DFT results

DFT (PBEsol) gives LaCuOSe (lanthanum copper oxyselenide) in #129 (+1% equibiaxial strain in (001)) a lowest optical phonon at the zone centre (negative if imaginary) of 47.55 cm⁻¹, a mean electronic relative permittivity of 8.385 and a long-wavelength refractive index (mean over directions) of 2.896.
PET-OMat-S (machine-learned potential) gives Sr2TiSnO6 in #225 (under uniaxial strain of +3% in the [110] direction) a volume of 13.3 Å³ per atom.
DFT (PBEsol) predicts that Sb2VFeO6 in #146 (remark: not the ground state) has a volume of 12.3 Å³ per atom.
PBE+U predicts that EuNb6Sn4Ge in R-3m has a lattice constant a of 5.785 Å and a lattice constant c of 53.06 Å.
PET-OMat-S (machine-learned potential) predicts that IrPd3 in #187 has a volume of 15.0 Å³ per atom.
DFT-LDA gives PtPdSi2 in #31 ((010) plane strained biaxially by +2%, remaining dimensions unchanged) a density of states within about 0.2 eV of the Fermi level of 0.267 states/eV per atom, an energy relative to the unstrained cell of 14.72 meV/atom and a mean in-plane stress, positive in tension of 7.746 GPa.
DFT (PBEsol) predicts that HfV2Si3 in Cmmm has a density of states within about 0.2 eV of the Fermi level of 0.604 states/eV per atom.
HSE06 hybrid DFT gives rock-salt SnS in Fm-3m a calculated band gap of 0.00 eV. Experimentally, SnS (orthorhombic (GeS-type, Pnma)) has a band gap of 1.09 eV (single crystal, 300 K, optical absorption).
r2SCAN+D3(BJ) gives trigonal selenium (+2% equibiaxial strain in (0001)) a volume of 27.4 Å³ per atom. Experiment gives unstrained Se (P3121) a volume of 26.10 Å³/atom (diffraction).
LAK gives a freestanding sheet of InGe2SbS5 (remark: doubtful) an ionization potential of 6.25 eV.
vdW-DF-cx predicts that Cd2SSe in #115 ((001) plane strained biaxially by +3%, remaining dimensions unchanged) has an energy relative to the unstrained cell of 16.51 meV/atom and a mean in-plane stress, positive in tension of 3.013 GPa.
MACE-MPA-0 (machine-learned potential) predicts that ScAlO3 (scandium aluminate) in #155 has a formation energy of -3.35 eV per atom.
rev-vdW-DF2 gives W2Se3Te in #156 (under uniaxial strain of -1.2% in the [1-100] direction) a lattice constant a of 3.331 Å, a lattice constant c of 13.38 Å, a density of 9.393 g/cm³, a mean distance to the nearest neighbour of 2.573 Å, a shortest distance from W to its first shell of neighbours of 2.540 Å and a longest distance from W to its first shell of neighbours of 2.720 Å.
r2SCAN+rVV10 predicts that CSi3O8 in #156 (remark: doubtful) has a hole mass (harmonic mean over directions) of 1.341 m_e.
r2SCAN meta-GGA gives a freestanding sheet of ZrSSe a mean distance to the nearest neighbour of 2.603 Å, a height between the outermost atoms of 3.179 Å, a lattice constant a of 3.754 Å, a lattice constant b of 6.490 Å and a mean distance from the Zr site to its 6 nearest neighbours of 2.634 Å.
DFT (PBE) predicts that RuCoIrPtSi8 in Pmm2 (-2.4% biaxial strain in the (001) plane) has a density of states within about 0.4 eV of the Fermi level of 0.367 states/eV per atom.
GFN1-xTB (tight binding) predicts that TaTi3S8 in #164 (remark: doubtful: it relaxed to a cell whose proportions differ from the given one's by over 8%; without LO-TO splitting) has a highest zone-center phonon frequency of 341 cm⁻¹.
SevenNet-l3i5 (machine-learned potential) gives CrTaS4 in #65 a lowest optical phonon at the zone centre (negative if imaginary) of -64.72 cm⁻¹.
PET-OMat-S (machine-learned potential) gives HfAuAl in #216 (remark: without LO-TO splitting) a highest zone-center phonon frequency of 246 cm⁻¹.
DFT (PBE) predicts that Li2TiWO6 in #146 (under uniaxial strain of -1.2% in the [0001] direction) has an energy relative to the unstrained cell of 1.004 meV/atom and a uniaxial stress, positive in tension of -2.338 GPa.
PET-OMat-S (machine-learned potential) predicts that CoNiSi2 in #123 (-3.6% equibiaxial strain in (100)) has a lowest optical phonon at the zone centre (negative if imaginary) of 106.4 cm⁻¹.
DFT-LDA predicts that LaYGa2O6 in #123 (under 6 GPa pressure) (remark: doubtful) has a hole mass (harmonic mean over directions) of 0.655 m_e.
PET-OMAD-S (machine-learned potential) gives Ru4Ir3 in #156 a volume of 13.6 Å³ per atom.
DFT (PBE) gives WSb in #187 (under 10 GPa pressure) a lattice constant a of 3.218 Å, a lattice constant c of 4.067 Å, a density of 13.92 g/cm³, a mean distance to the nearest neighbour of 2.754 Å and a mean distance from the Sb site to its 6 nearest neighbours of 2.754 Å.